Computed values

ordered RhPSe0.75S0.25 (R3, #146) by r2SCAN meta-GGA → cell volume per atom 16.1 Å3/atom
Sr2LaO3F (P4/nmm, #129) by CAM-B3LYP → computed lowest direct band-gap energy E_dir 6.153 eV
HfScLiCuSn4 (Pmm2) by rSCAN → DOS within ~0.2 eV of EF 0.457 states/eV per atom
ordered Hf0.5Zr0.5SSe (Cm, #8) by r2SCAN+rVV10 → E_form -1.72 eV per atom
NbMoB2 (Amm2, #38) by OFR2 → DOS within ~0.2 eV of EF 0.391 states/eV per atom, Fermi-surface average of vF 5.485 10⁵ m/s
Cs2SnF6 (cesium hexafluorostannate) (Fm-3m, #225) by TM → me* 0.65 m₀
TiFe3Ga2 (P4/mmm) by PET-OMat-S (machine-learned potential) → compression modulus 140 GPa
Pb2BeZnSe4 (Pmmm, #47) by GGA-PBEsol → computed bandgap 0.00 eV
IrPtGe2Si2 (R-3m), +1.2% biaxial strain in the (0001) plane by MACE-MPA-0 (machine-learned potential) → cell volume per atom 17.1 Å3/atom
Ca4Ir2RhPtN4 (Fmmm, #69) by PBEsol+SOC → DOS within ~0.4 eV of EF 0.355 states/eV per atom
KAgO2 (Pmmm, #47) by r2SCAN meta-GGA → me* 0.77 m₀
Pd4Cu5 (Immm, #71) by EAM (force field) → frequency of the lowest Γ-point optical mode (negative values denote imaginary frequencies) 42.55 cm-1
AgCd2AlS4 (I-42m, #121) by HSE06 hybrid DFT → cell volume per atom 23.4 Å3/atom
C4H12I4N2 (P-1, #2), under 1.5 GPa pressure by HSE06 hybrid DFT → cell volume per atom 13.8 Å3/atom; vs observed: C4H12I4N2 (P-1) at ambient pressure: volume = 14.31 Å³/atom (85 K, diffraction)
In7P4As3 (R3m, #160), R3m configuration, 14% heteroatomic pairs by GGA-PBEsol → cell volume per atom 26.6 Å3/atom
AgZnNbO4 (I-4, #82), -1.5% (001) biaxial strain by PET-OMat-S+D3(BJ) (machine-learned potential) → E(ε) − E(0) 0.628 meV per atom, average in-plane stress (tensile positive) -0.398 GPa